At the r2SCAN+DMFT at 600 K with no U on the anions, paramagnetic, at long wavelengths level, MgVO$_{3}$ [Cmcm, #63] shows a long-wave refractive index by DMFT of 1.898.
At the DFT-HSE06 level, AgInTeS [I212121] shows a volume of 29.2 Å³ per atom.
At the G₀W₀@r2SCAN level, SrSiF$_{6}$ [R-3m, #166] shows a calculated least direct gap by G0W0, before the exciton of 12.96 eV.
According to DFT-PBEsol, Nb$_{6}$Mo$_{5}$Pt [Immm, #71] has a volume of 16.3 Å³ per atom.
At the Boltzmann equation in PBEsol level, perovskite LaLuO$_{3}$ (temperature: 300) shows a mean lattice thermal conductivity at 300 K by the Boltzmann equation in PBEsol of 2.14 W/(m K), a lattice thermal conductivity in its worst direction at 300 K by the Boltzmann equation in PBEsol of 2.10 W/(m K), a ratio of the best direction's lattice thermal conductivity to the worst's at 300 K by the Boltzmann equation in PBEsol of 1.03, a mean width of the phonons, as a share of their frequency, at 300 K by the Boltzmann equation in PBEsol of 5.74 % and a share of the lattice thermal conductivity that is tunnelling between modes at 300 K by the Boltzmann equation in PBEsol of 23.06 %.
At the r2SCAN+rVV10 level, BiInTe [P-3m1] (temperature: 300) (remark: without scattering by electrons) shows a lattice thermal conductivity in its best direction at 300 K by the Boltzmann equation in r2SCAN of 4.06 W/(m K), a mean lattice thermal conductivity with one isotope of each element at 300 K by the Boltzmann equation in r2SCAN of 2.93 W/(m K), a lattice thermal conductivity along a at 300 K by the Boltzmann equation in r2SCAN of 4.06 W/(m K), a lattice thermal conductivity along b at 300 K by the Boltzmann equation in r2SCAN of 4.06 W/(m K) and a lattice thermal conductivity along c at 300 K by the Boltzmann equation in r2SCAN of 0.61 W/(m K).
At the DFT-PBEsol level, LaYAl$_{4}$ [F-43m, #216] shows a resistivity at 300 K of a square wire 8 nm wide of 86.1 μΩ cm.
At the r2SCAN+rVV10 level, Sc3NiSn2 [Pnma] (remark: the magnetic order is undecided) shows a magnetic moment of 0.12 μB per atom.
According to r2SCAN+rVV10, ScInTe$_{3}$ [R3m, #160] (temperature: 300, grain: 20) has a lattice thermal conductivity in its best direction at 300 K by the Boltzmann equation in r2SCAN of 5.84 W/(m K), a mean lattice thermal conductivity with one isotope of each element at 300 K by the Boltzmann equation in r2SCAN of 4.45 W/(m K), a share of the heat-carrying phonons' scattering that is by four-phonon collisions at 300 K by the Boltzmann equation in r2SCAN of 12.0 %, a free path beyond which half of the heat is carried at 300 K by the Boltzmann equation in r2SCAN of 41.9 nm, a lattice thermal conductivity along a at 300 K by the Boltzmann equation in r2SCAN of 5.84 W/(m K) and a lattice thermal conductivity along b at 300 K by the Boltzmann equation in r2SCAN of 5.84 W/(m K).
At the r2SCAN+U level, Li$_{4}$Mn$_{3}$V$_{3}$W$_{2}$O$_{16}$ [Cm, #8] shows a volume of 10.8 Å³ per atom.
According to Boltzmann equation in r2SCAN, AgAlTe$_{2}$ [I-42d, #122] has a share of the lattice thermal conductivity that is tunnelling between modes at 300 K by the Boltzmann equation in r2SCAN of 4.93 %, a ratio of the best direction's lattice thermal conductivity to the worst's at 300 K by the Boltzmann equation in r2SCAN of 1.04, a lattice thermal conductivity in its worst direction at 300 K by the Boltzmann equation in r2SCAN of 1.58 W/(m K), a mean width of the phonons, as a share of their frequency, at 300 K by the Boltzmann equation in r2SCAN of 2.56 % and a mean lattice thermal conductivity in r2SCAN at 300 K of 1.6 W/(m K).
At the r2SCAN+rVV10 level, MgMnGa$_{4}$Se$_{8}$ [P-4, #81] shows a volume of 24.9 Å³ per atom.
In experiments on TiO (Fm-3m), the volume is 9.11 Å³/atom (diffraction). At the DFT-r2SCAN level, epsilon-TiO shows a volume of 10.3 Å³ per atom.
According to DFT-HSE06, CdZn$_{4}$Te$_{5}$ [I-4, #82] has a volume of 30.2 Å³ per atom.
At the DFT-PBEsol level, Ag2ZnSnS4 [I-42m] (temperature: 300) shows a lattice thermal conductivity along c at 300 K by the Boltzmann equation in PBEsol of 1.36 W/(m K).
At the DFT-HSE06 level, BiCdS$_{2}$Cl [Pnma, #62] shows a calculated least direct gap of 2.82 eV.
According to Boltzmann equation in r2SCAN, with Ga's mass set to 114.8, CuMg$_{2}$GaSe$_{4}$ [I-42m, #121] (temperature: 300, mass of: Ga, mass: 114.8) has a mean lattice thermal conductivity at 300 K by the Boltzmann equation in r2SCAN, with one element's mass changed of 5.98 W/(m K), a lattice thermal conductivity in its best direction at 300 K by the Boltzmann equation in r2SCAN, with one element's mass changed of 6.18 W/(m K), a lattice thermal conductivity in its worst direction at 300 K by the Boltzmann equation in r2SCAN, with one element's mass changed of 5.57 W/(m K), a ratio of the best direction's lattice thermal conductivity to the worst's at 300 K by the Boltzmann equation in r2SCAN, with one element's mass changed of 1.11, a mean lattice thermal conductivity with one isotope of each element at 300 K by the Boltzmann equation in r2SCAN, with one element's mass changed of 6.10 W/(m K) and a mean width of the phonons, as a share of their frequency, at 300 K by the Boltzmann equation in r2SCAN, with one element's mass changed of 1.60 %.
Experimentally, SrAl4O7 (C2/c) has an optical gap of 5.11 eV (powder, doped with 15% Dy3+, combustion synthesis, UV absorption). According to DFT-HSE06, SrAl4O7 [C2/c] has a calculated band gap of 5.55 eV.
According to Boltzmann equation in r2SCAN+rVV10, with Cl's mass set to 1, Gd$_{2}$Ni$_{2}$Cl [P-6m2, #187] (temperature: 300, mass of: Cl, mass: 1.0) (remark: without scattering by electrons or spins; metallic, and in good metals electrons carry most of the heat; the lattice part leaves out scattering by electrons, so may be too high) has a mean lattice thermal conductivity at 300 K by the Boltzmann equation in r2SCAN, with one element's mass changed of 3.27 W/(m K), a lattice thermal conductivity in its best direction at 300 K by the Boltzmann equation in r2SCAN, with one element's mass changed of 3.95 W/(m K), a lattice thermal conductivity in its worst direction at 300 K by the Boltzmann equation in r2SCAN, with one element's mass changed of 1.91 W/(m K), a ratio of the best direction's lattice thermal conductivity to the worst's at 300 K by the Boltzmann equation in r2SCAN, with one element's mass changed of 2.07, a mean lattice thermal conductivity with one isotope of each element at 300 K by the Boltzmann equation in r2SCAN, with one element's mass changed of 3.30 W/(m K) and a lattice thermal conductivity along a at 300 K by the Boltzmann equation in r2SCAN, with one element's mass changed of 3.95 W/(m K).
In the lab, AgGaSe2 (I-42d) shows a volume of 24.42 Å³/atom (diffraction). According to DFT-HSE06, chalcopyrite AgGaSe$_{2}$ has a volume of 25.1 Å³ per atom.
According to G₀W₀@r2SCAN (with r2SCAN's spin-orbit coupling added), Al$_{2}$Ge$_{2}$O$_{7}$ [C2/c, #15] has a calculated least direct gap by G0W0 with spin-orbit coupling of 7.01 eV and a calculated excess of the least direct gap over the band gap by G0W0 with spin-orbit coupling of 0.00 eV.
At the DFT-r2SCAN level, KRh2P2 [I4/mmm] shows a phonon-limited resistivity at 300 K along the best direction in r2SCAN of 13.55 μΩ cm.
According to DFT-r2SCAN, Sr$_{3}$Rh$_{2}$ [R-3, #148] (remark: the magnetic order is undecided) has a largest atomic moment of 0.14 μB, a magnetisation of 0.03 T and a size of the spin polarisation at Fermi level of 24 %.
According to r2SCAN+rVV10, Cd$_{3}$ZnTe$_{4}$ [I-42m, #121] has a density of 5.77 g/cm³, an energy above competing phases of 4 meV/atom and a cohesive energy of 2.48 eV/atom.